crystal & symmetry & system & theory & calculated energy band gap [eV] & lab value \\
\hline
delta-GaSe & P63mc & sheet, 1 layer & r²SCAN+D3(BJ) & 2.56 & GaSe (P63mc): band gap 3.0 eV (film, 2 layers, 77 K, scanning tunnelling spectroscopy) \\
Nb2O5 & Pmmn, No. 59 & - & HSE06@PBE & 4.20 & Nb2O5 (amorphous): band gap 3.4 eV \\
NaAg4Cl5 & P-1, No. 2 & - & B3LYP & 3.18 & - \\
ZrHf3O8 & C2/m, No. 12 & - & revPBE & 3.79 & - \\
Al4SbAs3 & P-43m, No. 215 & - & GW (G0W0 from PBE) & 1.25 & - \\
In4PAs3 & Cm, No. 8 & - & PBE & 0.00 & - \\
rocksalt NaF & - & - & PBEsol & 6.22 & band gap 11.6 eV (NaCl structure) \\
TiSnSe4 & P21/m & - & r²SCAN+rVV10 & 0.15 & - \\
In2GaB3Al2P8 & Pm, No. 6 & - & SCAN & 0.72 & - \\
W2Mo2S5Se3 & Cm & sheet, 2 layers & r²SCAN+D3(BJ) & 1.03 & - \\
rock-salt BaTe & Fm-3m & (110) surface, 4.9 Å film & HSE06 & 3.14 & - \\
CoNiSi4 & Pmmn & (100) surface, 3.8 Å film & LDA & 0.00 & - \\
(010)-oriented SnGeN2 surface & Ima2, No. 46 & 3.9 Å thick & HSE06@PBE & 1.85 & - \\
Ga3Se2S & Cm, No. 8 & two-dimensional structure, N = 2 layers & PBE+D3(BJ) & 1.62 & - \\
BeCd2ZnSe4 & Pm, No. 6 & - & PBE & 0.92 & - \\
(100)-oriented Zn3SSe2 surface & Cmc21, No. 36 & 5.9 Å thick & PBEsol & 2.49 & - \\